Computed values

- Sn8Co (space group P-62m): r2SCAN+rVV10 bulk modulus 55 GPa
- CoIn24Si23O72 (space group P312): DFT-r2SCAN formation energy -2.32 eV/atom
- Ni2LaAsO6 (space group P1): r2SCAN+U+rVV10 magnetic moment 0.00 μB/atom
- ordered In0.75Al0.25Sb (space group P-43m): a search for surface states (r2SCAN+rVV10) calculated reach of empty surface states into the gap 0.00 eV, calculated reach of filled surface states into the gap 0.00 eV, calculated part of the gap that surface states fill 0.00 eV
- Fe4U3Ge4(0 1 1) surface (space group Immm): DFT-r2SCAN work function 3.53 eV
- Au2PdLiO4 (space group C2/m): DFT-r2SCAN magnetic moment 0.00 μB/atom
- BaSi2O2N2 (space group Pbcn): DFT-r2SCAN formation energy -2.29 eV/atom
- Ba2GeTe4 (space group P21/m), neutral point defect V(Te): r2SCAN+rVV10 change of the net moment by a vacancy 0.00 μB
- CdLu2S4 thiospinel: DFT-HSE06 calculated band gap 2.13 eV [measured: band gap 2.5 eV (powder, 300 K, optical)]
- HfW17Se36 (space group P-6m2): r2SCAN+rVV10 volume 20.8 Å³/atom
- GeAs2Te4 (space group R-3m), scheme: MBD-FI, parts: layers: HSE06+TS (on r2SCAN+rVV10's structures) exfoliation energy in HSE06+TS 17.3 meV/Å²
- InAgMg2 (space group P4/mmm): DFT-r2SCAN magnetic moment 0.00 μB/atom